Within PET-OMat-S (machine-learned potential), Sr4As2BrI (R-3m) is found to have a bulk modulus of 25 GPa. monoclinic SrCaLa₂Pd₄As₄ (C2/m, no. 12) was studied in PET-OMat-S (machine-learned potential), where its bulk modulus equals 74 GPa. monoclinic BaZnSn (C2/m, no. 12) was studied in PET-OMat-S (machine-learned potential), where its bulk modulus equals 29 GPa. HfZrCo2Zn (Imm2) was studied in HSE12s, where its bulk modulus equals 154 GPa. Within DFT-PBEsol, tetragonal Ba₄MgTe₅ (I4/mmm, no. 139) is found to have a bulk modulus of 33 GPa. Ag2HfP2 (P-3m1) was studied in DFT (LDA), where its bulk modulus equals 130 GPa. cubic MgTiRhIn (F-43m, no. 216) was studied in DFT-PBEsol, where its bulk modulus equals 131 GPa. cubic Zn₆HfO₈ (Fm-3m, no. 225) was studied in PBEsol+U, where its bulk modulus equals 151 GPa. BaRhPO6 (P312) was studied in optPBE-vdW, where its bulk modulus equals 110 GPa. Within PET-MAD-S 1.6+D3(BJ) (machine-learned potential), BTeF (R3m) is found to have a bulk modulus of 33 GPa. cubic Hf₄O (Pm-3m, no. 221) was studied in DFT-HSE06, where its bulk modulus equals 145 GPa. Within DFT-HSE06, trigonal Ga₂AlPSb₂ (P3m1, no. 156) is found to have a bulk modulus of 61 GPa. monoclinic Sr₆AgN (C2/m, no. 12) was studied in DFT-HSE06, where its bulk modulus equals 18 GPa. Within DFT-PBEsol, cubic Ti₃Cu (Pm-3n, no. 223) is found to have a bulk modulus of 133 GPa. rhombohedral BaSrTe₂ (R3m, no. 160) was studied in DFT-PBEsol, where its bulk modulus equals 33 GPa. monoclinic K₂YBiTe₄ (P2/m, no. 10) was studied in DFT-PBEsol, where its bulk modulus equals 29 GPa. Within PET-OMAD-S (machine-learned potential), orthorhombic MoB₂ (Pmmn, no. 59) is found to have a bulk modulus of 271 GPa. Measurements on MoB2 (R-3m) find a bulk modulus of 314 GPa (powder, synchrotron XRD in diamond anvil cell to 24.1 GPa). IrInS (Pmn21) was studied in DFT-PBEsol, where its bulk modulus equals 133 GPa. Within DFT-PBEsol, rhombohedral Ba₂AuP (R3m, no. 160) is found to have a bulk modulus of 29 GPa. Within MACE-MPA-0 (machine-learned potential), trigonal RbGaGeCl₆ (P312, no. 149) is found to have a bulk modulus of 14 GPa. Y2ScInN4 (P4/mmm) was studied in DFT-PBEsol, where its bulk modulus equals 177 GPa. Within DFT-HSE06, tetragonal CaCu₃B (P4mm, no. 99) is found to have a bulk modulus of 96 GPa. Within DFT-r2SCAN, tetragonal Hf₃Nb₅Ru₄ (I4/mmm, no. 139) is found to have a bulk modulus of 193 GPa. Within PET-OMat-S (machine-learned potential), orthorhombic Cd₄S₃Te (Pmn2₁, no. 31) is found to have a bulk modulus of 48 GPa. Within SevenNet-l3i5 (machine-learned potential), Mg4Sc4ZnAg (Cmmm) (remark: doubtful: it relaxed to a cell whose proportions differ from the given one's by over 8%) is found to have a bulk modulus of 47 GPa. cubic Nb₂MnRu (Fm-3m, no. 225) was studied in DFT-PBEsol, where its bulk modulus equals 248 GPa. Within PET-OMAD-S (machine-learned potential), cubic Ba₃SnTe₄ (Pm-3m, no. 221) is found to have a bulk modulus of 34 GPa. tetragonal SrCaO₂ (P4/nmm, no. 129) (2 + 2 superlattice) was studied in PET-MAD-S 1.6 (machine-learned potential), where its bulk modulus equals 93 GPa. Within DFT-PBEsol, tetragonal TiRuAl₅ (P4/mmm, no. 123) is found to have a bulk modulus of 121 GPa. Within DFT-r2SCAN, rhombohedral GaAl₅N₅As (R3, no. 146) is found to have a bulk modulus of 167 GPa. monoclinic Hf₂Pt₂ZnHg (C2/m, no. 12) was studied in DFT-PBEsol, where its bulk modulus equals 172 GPa. orthorhombic TaRuIrAl (Pmmm, no. 47) was studied in DFT-PBEsol, where its bulk modulus equals 262 GPa.